Simulation summary

Q: What does LDA give for RhO₂ (R3̄m)?
A: The near-Fermi-level density of states (DOS, window half-width ≈ 0.2 eV) is 0.924 states/eV per atom and the Fermi-surface average of v_F is 2.090 10⁵ m/s.

Q: What does SevenNet-l3i5 (machine-learned potential) give for Co₄MnGe₆ (I4̄2m)?
A: The Voigt–Reuss–Hill shear modulus is 44.25 GPa, the VRH-averaged elastic modulus E is 118.5 GPa, the elastic stiffness c11 is 184.5 GPa, the elastic stiffness c12 is 78.70 GPa, the elastic stiffness c13 is 98.67 GPa and the elastic stiffness c33 is 184.5 GPa.

Task: estimate the HSE06+D3(BJ) result for Zr2TaTe6 (C2/m) (+4.5% shear strain between [100] and [010]).
Answer: calculated energy gap 0.0 eV

Q: What does r2SCAN give for Cr₃NbC₄ (Pm3̄m) (-1% (001) biaxial strain)?
A: The near-Fermi-level density of states (DOS, window half-width ≈ 0.2 eV) is 0.541 states/eV per atom, the DOS spin polarization near E_F is 78.05 % and the largest single-site spin moment (m_max) is 2.125 Bohr magnetons.

Task: estimate the r2SCAN result for AlCu₅NiRu (Pmm2) (P = 4 GPa).
Answer: near-Fermi-level density of states (DOS, window half-width ≈ 0.2 eV) 0.712 states/eV per atom

Task: estimate the HSEsol+SOC result for TlSe-type InGaSe2 (I4/mcm) (+1.2% biaxial strain in the (001) plane).
Answer: energy relative to the unstrained structure 1.381 meV atom⁻¹ and direction-averaged in-plane stress σ_ip (positive for tension) 0.733 GPa

Task: estimate the HSE06@PBE result for ordered In₀.₅Al₀.₅P (P4̄m2) (P = 2 GPa).
Answer: calculated energy gap 2.2 eV
In experiments on In0.5Al0.5P (zincblende random alloy, F-43m), the smallest direct gap is 2.6 eV (film, low-temperature optical absorption).

Q: What does HSE03 give for Al₅NiTaTi (P2)?
A: The near-Fermi-level density of states (DOS, window half-width ≈ 0.2 eV) is 0.490 states/eV per atom.

Task: estimate the SevenNet-0 (machine-learned potential) result for AlFeCo₇Ta₃ (P3m1).
Answer: wavenumber of the lowest-lying optical phonon at the Brillouin zone centre (negative if imaginary) 35.11 cm-1

Task: estimate the LDA+SOC result for LiLuF4 (P2/c).
Answer: m_e* 0.65 m_0

Task: estimate the AM05 result for BiNiBa₄O₈ (Cmmm) (uniaxially strained by +4.5% along [001], zero transverse strain).
Answer: near-Fermi-level density of states (DOS, window half-width ≈ 0.4 eV) 0.445 states/eV per atom

Task: estimate the PBEsol result for B₆As₅Sb (Cm).
Answer: formation enthalpy 0.1 eV per atom